First-principles data

Task: estimate the r²SCAN+rVV10, from the optical spectrum result for Bi₄Na₄Cs [P4/mmm, tetragonal].
Answer: free-carrier plasma frequency ω_p 5.81 eV

Task: estimate the r²SCAN result for Cu₃PdH [Pm-3m, cubic].
Answer: cell volume per atom 10.4 A^3/atom

Task: estimate the r²SCAN+rVV10 result for AuKPo [I4₁md, tetragonal].
Answer: cell volume per atom 32.9 A^3/atom

Task: estimate the r²SCAN+rVV10 result for ZrBa₂Se₄ [I4/mmm, tetragonal].
Answer: theoretical density 5.18 g/cm³ and energy of cohesion 5.08 eV/atom

Task: estimate the r²SCAN result for ZnAg₂F₄ [I4/mmm, tetragonal].
Answer: theoretical density 6.19 g/cm³, formation energy with respect to competing phases 44 meV per atom and energy of cohesion 3.27 eV/atom

Task: estimate the r²SCAN result for PbW2O7 [Fmm2].
Answer: theoretical density 8.80 g/cm³ and energy of cohesion 5.90 eV/atom

Q: What does r²SCAN+rVV10 give for silver copper sulfide [Cmcm, orthorhombic]?
A: The electron density-of-states effective mass is 1.181 m_0, the electron effective mass in the lightest direction is 0.44 m_0, the heaviest principal electron mass is 0.605 m_0, the vertical energy gap from the conduction band edge to the next band up is 3.29 eV, the valence-band DOS effective mass is 0.752 m_0 and the minimum eigenvalue of the hole effective-mass tensor is 0.239 m_0.

Task: estimate the r²SCAN+rVV10 result for VKOBr₂ [P4/mmm, tetragonal].
Answer: total density of states (TDOS) at E_F 0.322 per eV per atom

Task: estimate the HSE06+D3 result for HgICl [Pmm2, orthorhombic].
Answer: cell volume per atom 33.2 A^3/atom

Q: What does r²SCAN give for Ga₂Zn₂Er [I4/mmm, tetragonal]?
A: The cell volume per atom is 17.6 A^3/atom.

Task: estimate the HSE result for Zn₃BaLiAs₃ [R3m, rhombohedral].
Answer: calculated lowest direct bandgap 1.11 eV

Task: estimate the r²SCAN result for Zr₂NH [P3m1, trigonal].
Answer: formation energy per atom -1.29 eV/atom

Q: What does r²SCAN give for NiW₂Zr₃Si₃ [Amm2, orthorhombic]?
A: The formation energy per atom is -0.71 eV/atom.

Q: What does PBEsol, on the structure from r²SCAN+rVV10, of the electrons alone, at long wavelengths give for K₂GeAs₂ [Ibam, orthorhombic]?
A: The n_PBEsol is 2.688 and the PBEsol birefringence is 0.720.

Q: What does r²SCAN, for the best-conducting or the mean polarisation give for Cd₂MgLi [I4/mmm, tetragonal]?
A: The energy ħω_pl of the lowest plasma resonance (highest-conductivity or mean polarisation) is 8.84 eV.

Task: estimate the r²SCAN result for 1T-HfS2 [P-3m1].
Answer: high-frequency dielectric constant 7.49
In experiments on it, the electronic permittivity is 6.3 (in the basal plane, FTIR micro-reflectance).

Q: What does r²SCAN+rVV10, from the optical spectrum give for Cd₄Mg₂Ba [I4/mmm, tetragonal]?
A: The free-carrier plasma frequency ω_p is 4.65 eV.

Q: What does r²SCAN give for Sc2UO6 [P-31m]?
A: The theoretical density is 6.26 g/cm³, the formation energy with respect to competing phases is 64 meV per atom and the energy of cohesion is 6.95 eV/atom.

Q: What does r²SCAN give for AgFeCaAs₂ [P2₁/c, monoclinic]?
A: The magnetic moment is 0.00 Bohr magnetons per atom.

Q: What does r²SCAN give for germanium phosphide [P4/mmm, tetragonal]?
A: The magnetic moment is 0.00 Bohr magnetons per atom.

Task: estimate the r²SCAN result for RbAs [P3₁21, trigonal].
Answer: magnetic moment 0.00 Bohr magnetons per atom

Q: What does GGA-PBEsol give for MoO3 [P31m]?
A: The formation energy per atom is -1.97 eV/atom.
In experiments on MoO3 (phase not stated), the formation enthalpy is -745.6 kJ/mol (298 K, nonstoichiometric compound).

Task: estimate the r²SCAN result for Y2Ni2Ga [Immm].
Answer: magnetic moment 0.00 Bohr magnetons per atom

Q: What does HSE give for antimony(III) oxide [Pnma, orthorhombic]?
A: The calculated lowest direct bandgap is 4.43 eV and the theoretical density is 4.85 g/cm³.
Experimentally, Sb2O3 (Pccn) has an optical gap of 3.32 eV (taking the transition as direct, at an unstated temperature, by diffuse reflectance, on a powder). Experimentally, Sb2O3 (phase not stated) has a density of 5.67 g/cm³ (printed as specific gravity).

Q: What does r²SCAN give for Sr2ZnWO6 [I4/m]?
A: The electron effective mass is 2.05 m_0.

Q: What does derived from r²SCAN and from Eliashberg theory (on PBEsol's linear response) give for LiZrRuSn [F-43m]?
A: The superconducting thermodynamic critical field B_c at T = 0 K is 130 mT.

Q: What does r²SCAN give for Cu4HfS4 [P-43m]?
A: The theoretical density is 5.69 g/cm³, the formation energy with respect to competing phases is 66 meV per atom and the energy of cohesion is 4.44 eV/atom.

Task: estimate the BEEF-vdW against the same mixture result for C15 Be₂Nb (compare: mixture).
Answer: formation energy from competing phases (BEEF-vdW) 23 meV per atom

Q: What does r²SCAN give for β-FeB [Pnma]?
A: The cell volume per atom is 8.1 A^3/atom.
As measured, it has a volume of 8.23 Å³/atom (300 K, diffraction).

Q: What does PBEsol, for the best-conducting or the mean polarisation give for TaTiNaS₄ [P2/m, monoclinic] (wavelength: 633, thickness: 10)?
A: The energy ħω_pl of the lowest plasma resonance (highest-conductivity or mean polarisation) is 19.53 eV.

Q: What does r²SCAN give for Cu₂BaAs₄ [I4/mmm, tetragonal] (spin-restricted)?
A: The formation energy per atom is -0.40 eV/atom.

Q: What does HSE give for PaLaN₂Se [P3m1, trigonal]?
A: The calculated lowest direct bandgap is 2.98 eV.